Computed values

formula & symmetry & system & experimental value & theory & remark & volume [Å^3/atom] \\
\hline
Al8Te3Se3S2 & P3m1 & - & - & MACE-MPA-0+D3(BJ) (machine-learned potential) & - & 26.0 \\
IrCoAl2 & P4/mmm & - & - & MACE-MPA-0 (machine-learned potential) & - & 12.7 \\
InSbTe3 & Cm & pressure: 0.5 GPa & - & PBE+D3 & - & 38.1 \\
PdNi3Si4 & Pm & +1.2% uniaxial strain along [001] & - & GFN1-xTB (tight binding) & doubtful: it relaxed to a cell whose proportions differ from the given one's by over 8% & 14.4 \\
AuCr2O4 & Fd-3m & - & - & PBE+U & - & 12.0 \\
InAgS2 & R-3m & - & volume 19.76 Å³/atom (diffraction) & DFT-PBE & - & 20.3 \\
AlIn2As3 & P3m1 & - & - & DFT-PBE & - & 27.5 \\
AlLaSi & I41md & - & - & DFT-PBE & - & 22.9 \\